Experimentally, LiAlO2 (P41212) has a volume of 10.52 Å³/atom (diffraction). With SCAN, we obtain for LiAlO2 in P41212 a V/N of 10.3 Å^3/atom.